First-principles data

formula	space group	case	method	result	observed
TiTaRuCu	F$\bar{4}$3m, no. 216	-	MACE-MPA-0 (machine-learned potential)	minimum optical phonon frequency ω$_{min}$ at the Γ point (imaginary modes negative) 91.24 cm-1	-
BaCu	P6$_3$/mmc, no. 194	(11$\bar{2}$0) in-plane biaxial strain of +2.4%	PBE	lattice parameter along the a axis 4.564 Å; unit-cell parameter c 17.05 Å; ρ 4.415 g/cm^3; average nearest-neighbor distance ⟨d$_{NN}$⟩ 2.964 Å; shortest Ba–neighbor distance in the first coordination shell 3.334 Å; longest Ba–X distance (X = first-shell neighbor) 3.393 Å	unstrained BaCu (P63/mmc): a = 4.499, c = 16.25 Å
ordered GaP$_{0.25}$As$_{0.75}$	Pmm2, no. 25	-	PBEsol	polycrystalline shear modulus in the Voigt-Reuss-Hill approximation 45.71 GPa; Hill Young's modulus E$_H$ 113.5 GPa; VRH Poisson's ratio 0.242; estimated Vickers hardness (empirical correlation) 6.903 GPa; longitudinal sound velocity v$_l$ (polycrystalline) 5.159 km/s	-
zirconium disulfide (ZrS$_2$)	-	2D slab, ε = +1.5% along the shortest lattice translation, zero transverse strain	WC	ionization potential 6.4 eV	-
LiMo$_3$O$_4$	Cmmm, no. 65	P = 20 GPa	r²SCAN	volume 9 Å3/atom	-
Bi$_6$TeSe$_5$	P3m1, no. 156	-	LDA	calculated VBM–CBM gap 0.0 eV	-
InVO$_3$	Pnma, no. 62	-	PBEsol	ρ 6.665 g/cm^3; average nearest-neighbor distance ⟨d$_{NN}$⟩ 2.020 Å; lattice parameter along the a axis 5.343 Å; lattice parameter b 7.641 Å; unit-cell parameter c 5.217 Å; V-site bond length averaged over the 6 nearest neighbours 1.995 Å	-
NiPtCd$_2$Al$_8$	P2/m, no. 10	under biaxial strain of +1.5% in the (001) plane, other dimensions fixed	PBE	calculated VBM–CBM gap 0.0 eV	-
Tl$_3$SbS$_3$	R3m, no. 160	-	PBEsol	calculated VBM–CBM gap 1.1 eV	band gap = 1.48 eV (direct)
rhombohedral yttrium oxyfluoride	R$\bar{3}$m, no. 166	initial structure: R$\bar{3}$m	r²SCAN	volume 13 Å3/atom	volume = 13.10 Å³/atom (diffraction)
K2AgMnF6	Fm-3m, cubic	-	PW91	total magnetic moment per atom 0.4 μB per atom	-
YFe2	P63/mmc	-	PBEsol	E$_{form}$ -0.1 eV/atom	-
Ga2PAs	Pmn21	+2% biaxial strain in the (001) plane	r²SCAN	longest Ga–X distance (X = first-shell neighbor) 2.470 Å; strain perpendicular to the (001) plane -1.726 %	-
rock-salt VC	Fm-3m	-2% biaxial strain in the (001) plane	LDA (VWN)	DOS within ~0.2 eV of E$_F$ 0.542 states/eV per atom; average Fermi velocity 4.821 10⁵ m/s	-
Sr$_2$CaMoO$_6$	Fm$\bar{3}$m, no. 225	P = 4.5 GPa	GW (G0W0@PBE)	calculated VBM–CBM gap 3.5 eV	Sr2CaMoO6 (P21/c) at ambient pressure: optical gap = 2.7 eV (at room temperature, from the onset of optical absorption)
ordered Cs$_{0.5}$Na$_{0.5}$Cl	R$\bar{3}$m, no. 166	-	RPBE	m$_e$* 0.44 m_e	-